Within PET-OMat-S (machine-learned potential), Al2In2BiAs2Sb (space group Pmm2) (uniaxial strain ε = -1% along [010]) is found to have an energy relative to the unstrained cell of 0.592 meV/atom and a uniaxial stress, positive in tension of -0.623 GPa.
Within DFT-PBEsol, Fe3AlB (space group Pm-3m) is found to have a volume of 10.8 Å³/atom.
Nb3AsP2 (space group Cm) (ordering with Cm symmetry, 42% of pairs unlike) was studied in DFT-PBE, where its energy of formation equals -0.90 eV/atom.
Mn4Ir3RhSi4 (space group Pm) (uniaxial strain ε = -1.6% along [010]) was studied in PET-OMat-S (machine-learned potential), where its energy relative to the unstrained cell equals 2.130 meV/atom and its uniaxial stress, positive in tension equals -2.945 GPa.
Within DFT-r2SCAN, Ta5Ge3 (space group I4/mcm) (+0.5% biaxial strain in the (001) plane) is found to have a density of states within about 0.4 eV of the Fermi level of 0.351 states/eV per atom, an energy relative to the unstrained cell of 0.977 meV/atom and a mean in-plane stress, positive in tension of 1.920 GPa.
Within HSE06@PBE, an atomically thin sheet of Ge2SSe (ε_biax = +2.4% in plane) is found to have an ionization energy of 5.27 eV.
Experimentally, In0.25Ga0.75N (alloy, wurtzite, P63mc) has a band gap of 2.71 eV (film, spectroscopic ellipsometry). InGa3N4 (space group Pm) (uniaxial strain ε = +2% along [010]) was studied in GW (G0W0@PBE), where its calculated band gap equals 1.49 eV.
Within PET-MAD-S 1.6 (machine-learned potential), SbBr4 (space group Cmmm) (remark: doubtful: it includes the strain energy of another functional's geometry) is found to have an energy of formation of -0.67 eV/atom.
An atomically thin sheet of Mo2SSe3 (+3.2% uniaxial strain along the shortest lattice vector) was studied in DFT-r2SCAN (remark: doubtful), where its ionization energy equals 5.52 eV.
Within DFT-PBEsol, RuCo2Si6 (space group P-3m1) is found to have an elastic constant C33 of 297.6 GPa and an elastic constant C44 of 72.28 GPa.
Within DFT-PBEsol, Y2Mn2S7 (space group Fd-3m) is found to have a density of 4.014 g/cm³, a mean distance to the nearest neighbour of 2.390 Å, a lattice constant a of 11.92 Å and a mean distance from the S site to its first shell of neighbours of 2.384 Å.
Within DFT-PBE, PtZrP2 (space group P4/nmm) is found to have a density of 8.886 g/cm³, a mean distance to the nearest neighbour of 2.636 Å, a lattice constant a of 3.765 Å, a lattice constant c of 9.183 Å and a mean distance from the Pt site to its 8 nearest neighbours of 2.610 Å.
Within rSCAN, GaAlSb2 (space group P3m1) is found to have a calculated smallest direct gap of 0.485 eV.
K3HI2 (space group P4/mmm) (cell parameters taken from Rb3HI2) was studied in GW (G0W0@PBE), where its calculated band gap equals 5.33 eV.
RbAgI2 (space group P-3m1) (at 2 GPa) was studied in DFT-PBEsol, where its lowest optical phonon at the zone centre (negative if imaginary) equals 60.64 cm⁻¹.
V3NiSi4 (space group R3) was studied in PET-OMat-S (machine-learned potential), where its lowest optical phonon at the zone centre (negative if imaginary) equals 153.8 cm⁻¹.